In the lab, Bi4Se3 (R-3m) shows a volume of 30.08 Å³/atom (diffraction). MACE-MPA-0+D3(BJ) (machine-learned potential) gives laitakarite (Bi4Se3) [No. 166] an average volume per atom of 30 A^3/atom.
GGA-PBEsol gives monoclinic MoTi2GeSi5 [No. 5] an average volume per atom of 14 A^3/atom.
GAM gives Ti2Au2CuZnAl2 [P-4m2] an average volume per atom of 16 A^3/atom.
PET-OMat-S (machine-learned potential) gives orthorhombic SrAg2GaGe (strontium silver gallium germanide) [No. 44] an average volume per atom of 23 A^3/atom.
PET-OMAD-S (machine-learned potential) gives triclinic Ta4As3P5 [No. 1] an average volume per atom of 16 A^3/atom.
GGA-PBEsol predicts that tetragonal Mn-Os-Al compound MnOsAl [No. 129] (ε_[100] = +2%, uniaxial) has an average volume per atom of 13 A^3/atom.
SCAN predicts that SrZnSi [P63/mmc] has an average volume per atom of 24 A^3/atom.
r²SCAN gives trigonal MgCa2F6 (magnesium calcium fluoride) [No. 162] (ε_[0001] = +3%, uniaxial) an average volume per atom of 14 A^3/atom.